Compound & Space group & System & measured & Method & Remark & Result \\
\hline
Sn5S3Se7 & Cm & sheet, 1 layer & - & PBE+D3(BJ) & doubtful & electron effective mass 0.34 electron masses \\
TiO$_{2}$(B) & C2/m & (100) facet, 11.7 Å thick film & TiO2 (phase not stated): ionisation energy 7.3 eV & DFT-PBEsol & - & ionization energy 7.54 eV \\
ZrHf$_{2}$S$_{5}$Se & P3m1 & $\mathrm{I_{Se}}$, 1 out of 4 & - & PBE+D3(BJ) & - & substitution energy 0.20 eV \\
HfWN2 & P-6 & - & - & SevenNet-0 (machine-learned potential) & - & formation energy -0.79 eV per atom \\
face-centered cubic Pt & - & (001) facet, 6.0 Å thick film & Pt (Fm-3m): mean surface energy 2.28 J/m² (solid at melting point) & DFT-PBE & - & surface energy 1.86 J/m² \\
ordered Cd$_{0.6}$Hg$_{0.4}$Te & Cm & $\mathrm{Bi_{Cd}}$ (site 3 of 3), 1 out of 9 & - & PBE+D3(BJ) & doubtful: it includes the strain energy of another functional's geometry & substitution energy 1.64 eV \\
Hf3ZrS4Se4 & Pm & sheet, 1 layer & - & PBE+D3(BJ) & - & hole mass (harmonic mean over directions) 0.200 m_e \\
CuInTe2 & I-42d & (110) surface, 6.5 Å film & - & hybrid DFT (HSE06) & - & ionization energy 5.25 eV \\
Y$_{2}$O$_{3}$ & R$\bar{3}$c & (0001) facet, 14.9 Å thick film & Y2O3 (Ia-3): electron affinity 1.84 eV & DFT (LDA) & - & electron affinity 1.30 eV \\
Ag$_{2}$S & Cmcm & - & Ag2S (P21/c): band gap 1.0 eV (diffuse reflectance spectroscopy) & HSE06@PBE & - & computed smallest direct gap 2.302 eV \\
Ge$_{2}$Sb$_{2}$Te$_{5}$ & Cm & (010) facet, 6.0 Å thick film & - & LAK & - & ionization energy 4.16 eV \\
ordered Cd$_{0.75}$Zn$_{0.25}$Se & Pc & - & - & Stillinger-Weber (force field) & - & volume 26.4 Å³ per atom \\
ordered HfZrTa$_{0.5}$Nb$_{0.5}$N$_{3}$ & C2 & - & - & DFT (r2SCAN) & doubtful: it includes the strain energy of another functional's geometry & formation energy -1.69 eV per atom \\
Ga$_{3}$As$_{2}$Sb & Imm2 & (010) facet, 12.4 Å thick film & - & DFT-PBEsol & - & ionization energy 4.55 eV \\
GaAl5P6 & Pmm2 & - & - & DFT (LDA) & - & volume 20.0 Å³ per atom \\
Cs7K5In2As6 & Pm & - & - & HSE06@PBE & - & computed band gap 1.05 eV \\